Mg4I5Br3, sheet, +1.5% biaxial strain in its plane; HSE06@PBE; CBM depth below vacuum 2.52 eV
tetragonal NbN in I4₁md; DFT (r2SCAN); computed minimum direct energy gap 0.842 eV
tetragonal Li₄MoO₄ in I4/m; DFT (PBE); volumetric mass density 3.282 g/cm3; mean NN distance 1.929 Å; a 7.680 Å; unit-cell edge length c 3.220 Å; ⟨d⟩ from the Mo site to its 4 NNs 1.927 Å
InS, 2D sheet, fixed InSe cell; DFT (LDA); CBM depth below vacuum 5.07 eV
trigonal TaNbCN in P3m1, at 2.5 GPa; DFT (PBE); cell volume per atom 10.8 Å^3/atom
cubic Ba₂HfZrO₆ in Fm-3m; DFT (PBEsol) (remark: without LO-TO splitting); highest-frequency Γ mode without LO–TO splitting 811 cm^-1
cubic Mg₃CTe in Pm-3m, +2.4% (001) biaxial strain, out-of-plane dimension fixed; SevenNet-l3i5 (machine-learned potential); strain energy 11.19 meV/atom; avg. in-plane stress (+ = tension) 3.912 GPa
Cs2Se in P63/mmc; DFT (LDA); CBM effective mass 0.25 m₀
rhombohedral Cu₃VSeS₃ in R3m, +2.25% (0001) biaxial strain, out-of-plane dimension fixed; DFT (r2SCAN); strain energy 5.536 meV/atom; avg. in-plane stress (+ = tension) 2.102 GPa
Ca2FeSbO6 in P4/mmm; LAK; N(E) within ~0.2 eV of EF 0.080 states/eV per atom; spin polarization near the Fermi level -52.60 %; largest atomic spin magnetic moment 4.123 μB
rhombohedral GeSi₃C₃Sn in R3m; DFT (PBE) (remark: doubtful: it includes the strain energy of another functional's geometry); formation enthalpy 0.00 eV per atom
rhombohedral Ni₃SO₆ in R3, +1.5% (0001) biaxial strain, out-of-plane dimension fixed; LDA+U (remark: not the ground state); largest atomic spin magnetic moment 1.708 μB
hexagonal LuLaRu₆Si₄ in P6/mmm, -3% (0001) biaxial strain, out-of-plane dimension fixed; DFT (PBEsol) (remark: doubtful); strain energy 42.53 meV/atom
rhombohedral Li₂Cr₃TeO₈ in R-3m, under biaxial strain of +2.25% in the (10-10) plane; DFT (PBEsol); cell volume per atom 11.1 Å^3/atom
rock-salt TiC in Fm-3m, at 6 GPa; DFT (LDA); computed band-gap energy 0.00 eV
rhombohedral KYS₂ in R-3m, under biaxial strain of +3% in the (0001) plane; GW (G0W0@PBE); computed band-gap energy 4.03 eV [expt.: KYS2 (R-3m): band gap = 4.01 eV (doped, band edge in photoluminescence excitation)]
monoclinic Ga₄SiO₈ in C2/m, at 1.5 GPa; mBJ; computed minimum direct energy gap 4.874 eV
monoclinic SnSi₇ in Pm, under biaxial strain of -0.75% in the (100) plane; GFN1-xTB (tight binding); cell volume per atom 22.7 Å^3/atom
rhombohedral GaB₄N₃P₂ in R3m, under biaxial strain of +1% in the (0001) plane; DFT (PBEsol); a 2.990 Å; unit-cell edge length c 36.63 Å; volumetric mass density 3.810 g/cm3; mean NN distance 1.674 Å; shortest center-to-vertex distance in the Ga coordination polyhedron 1.889 Å; longest Ga–X distance (X = first-shell neighbor) 1.889 Å
orthorhombic SnGeO₄ in Cmmm, sheared by +3.6% between the [001] and [010] axes; DFT (PBE); lowest Γ-point phonon frequency excluding acoustic modes (imaginary reported as negative) 89.48 cm^-1
rhombohedral Hf₄MoN₅ in R-3m; SCAN (remark: doubtful: it includes the strain energy of another functional's geometry); formation enthalpy -1.61 eV per atom
rhombohedral AlBiSc₂O₆ in R32; DFT (PBE); CBM effective mass 0.92 m₀
HfVS4 in P-3m1; hybrid DFT (HSE06); magnetization M 0.17 μB per atom
monoclinic In₄GeO₈ in C2/m; DFT (PBEsol); formation enthalpy -1.59 eV per atom
rhombohedral Sn₂Si₃Ge₅ in R3m, +1.5% axial strain in the [0001] direction; DFT (PBE); unit-cell edge length c 51.52 Å; volumetric mass density 4.495 g/cm3; mean NN distance 2.488 Å; shortest center-to-vertex distance in the Sn coordination polyhedron 2.605 Å; longest Sn–X distance (X = first-shell neighbor) 2.708 Å; average transverse strain -0.287 %
defect chalcopyrite CdGa2S4 in I-4; DFT (PBE); directionally averaged hole effective mass (harmonic mean) 0.520 m₀ [expt.: hole mass = 0.59 m_e (single crystal, 10 K, analysis of measured exciton spectra)]
rhombohedral Mg₂LaPt₉ in R-3m; DFT (PBE); N(E) within ~0.4 eV of EF 0.634 states/eV per atom
orthorhombic FeSbAs in Pmn2₁, under biaxial strain of +0.5% in the (001) plane; DFT (PBE) (remark: without LO-TO splitting); highest-frequency Γ mode without LO–TO splitting 293 cm^-1
tetragonal CuNb₂MoCo₈ in P-4m2; rev-vdW-DF2; magnetization M 0.48 μB per atom
hexagonal MnNiGe, under biaxial strain of -2% in the (0001) plane; DFT (PBE); N(E) within ~0.2 eV of EF 0.651 states/eV per atom; spin polarization near the Fermi level -9.44 %; largest atomic spin magnetic moment 2.726 μB; strain energy 10.60 meV/atom; avg. in-plane stress (+ = tension) -7.019 GPa
cubic Pt₃Fe in Pm-3m, fixed Ni₃Fe cell; DFT (r2SCAN); N(E) within ~0.2 eV of EF 0.813 states/eV per atom; average electron speed at the Fermi level 4.708 10⁵ m/s; spin polarization near the Fermi level -34.55 %; largest atomic spin magnetic moment 3.012 μB [expt.: unstrained Pt3Fe (Cu3Au type, Pm-3m): ordered moment = 3.3 μB (for Fe, 0 K, saturation moment)]
hexagonal TiAl in P-6m2, under biaxial strain of +2% in the (0001) plane; PET-OMat-S (machine-learned potential); lowest Γ-point phonon frequency excluding acoustic modes (imaginary reported as negative) 176.4 cm^-1